Simulation summary

AgAlS4Sn [No. 82], same cell size and shape as AgAlSnSe4 by DSH → calculated smallest valence-to-conduction band gap at the same k-point 3.251 eV
LiSe2Y [No. 123] by evGW@r2SCAN → calculated smallest valence-to-conduction band gap at the same k-point 1.822 eV
manganese orthostannate [No. 65] by HSE06 hybrid DFT → calculated smallest valence-to-conduction band gap at the same k-point 3.146 eV, maximum local spin moment 4.471 μ_B
MgCO3 [P321], +2% uniaxial strain along [0001] by B1WC → calculated smallest valence-to-conduction band gap at the same k-point 6.900 eV
AgH2N [No. 113] by HSE06+D3(BJ) → calculated smallest valence-to-conduction band gap at the same k-point 1.423 eV, harmonic mean of the directional hole effective masses 1.915 m0
AlN3Sc2 [No. 164], under biaxial strain of -1% in the (0001) plane by HSE06 hybrid DFT → calculated smallest valence-to-conduction band gap at the same k-point 2.987 eV
Hf2LaNaO6 [No. 146] by vdW-DF-C09 → calculated smallest valence-to-conduction band gap at the same k-point 4.237 eV
PbZnS2 [Pmn21] by HSE06 hybrid DFT → calculated smallest valence-to-conduction band gap at the same k-point 2.813 eV
trisodium orthovanadate [No. 215] by HSE06 hybrid DFT → calculated smallest valence-to-conduction band gap at the same k-point 5.726 eV
CF2Sc2 [No. 164] by HSE06 hybrid DFT → calculated smallest valence-to-conduction band gap at the same k-point 2.422 eV
CO2 [C2], -1% biaxial strain in the (001) plane by HSE06 hybrid DFT → calculated smallest valence-to-conduction band gap at the same k-point 10.12 eV
TiSiO4 [Cmmm], +1.5% shear strain between [010] and [001] by HSE06 hybrid DFT → calculated smallest valence-to-conduction band gap at the same k-point 2.657 eV
AsB3PSb [No. 44], under 3 GPa by B1WC → calculated smallest valence-to-conduction band gap at the same k-point 1.347 eV
BrLaTe [No. 129] by GW (G₀W₀@HSE06) → calculated smallest valence-to-conduction band gap at the same k-point 1.395 eV
BaSe3 [P-421m] by ωB97X → calculated smallest valence-to-conduction band gap at the same k-point 6.715 eV [experiment: smallest direct gap 1.7 eV (powder, optical absorption edge)]
HfPtSe6Sn [No. 146], under biaxial strain of -1.2% in the (0001) plane by HSEsol → calculated smallest valence-to-conduction band gap at the same k-point 1.888 eV
GeSi3 [No. 156], ε_biax = +2.4% in the (0001) plane, all other strains zero by WC → calculated smallest valence-to-conduction band gap at the same k-point 0.285 eV
Mg2Zn2STe3 [Pmm2], +3% uniaxial strain along [100], other dimensions held by DFT-LDA → calculated smallest valence-to-conduction band gap at the same k-point 1.115 eV
AlB2P2As [I-4m2] by evGW0@r2SCAN → calculated smallest valence-to-conduction band gap at the same k-point 1.676 eV
LiNSeTh [No. 166] by r2SCAN meta-GGA → calculated smallest valence-to-conduction band gap at the same k-point 2.302 eV
As2AuCs4Cu [No. 12], under 6 GPa by DD-r2SCANH → calculated smallest valence-to-conduction band gap at the same k-point 1.664 eV
Cl6PbRbSb [No. 149], under 1.5 GPa by DFT (PBEsol) → calculated smallest valence-to-conduction band gap at the same k-point 2.849 eV
1T-hafnium(IV) selenide, under 1 GPa by HSE06+D3(BJ) → calculated smallest valence-to-conduction band gap at the same k-point 1.931 eV [experiment: HfSe2 (1T, P-3m1) at ambient pressure: smallest direct gap 2.02 eV (reflectivity)]
indium orthoniobate [No. 216] by optB88-vdW → calculated smallest valence-to-conduction band gap at the same k-point 4.316 eV
reidite (zirconium(IV) silicate) [No. 88], under biaxial strain of +1.6% in the (001) plane by DFT-LDA → calculated smallest valence-to-conduction band gap at the same k-point 4.122 eV
Cd3Hg2MgS6 [No. 156] by HSE06 hybrid DFT → calculated smallest valence-to-conduction band gap at the same k-point 1.344 eV
Pb2AlTaO6 [Pmm2] by HISS → calculated smallest valence-to-conduction band gap at the same k-point 3.306 eV, harmonic mean of the directional hole effective masses 0.491 m0
calcium trisulfide [No. 41], same cell size and shape as SrS3 by HSE06 hybrid DFT → calculated smallest valence-to-conduction band gap at the same k-point 2.093 eV
CdZn5O6 [P31m], on the lattice of MgZn5O6 by LMBJ → calculated smallest valence-to-conduction band gap at the same k-point 2.385 eV
AlSiTe [No. 166], [1-100]–[0001] shear strain: +1.5% by HSE06 hybrid DFT → calculated smallest valence-to-conduction band gap at the same k-point 1.952 eV
H4PdSr [No. 71], [001]–[100] shear strain: +3% by GW (G₀W₀@PBEsol) → calculated smallest valence-to-conduction band gap at the same k-point 3.084 eV
magnesium methanide [No. 225] by B3LYP → calculated smallest valence-to-conduction band gap at the same k-point 2.877 eV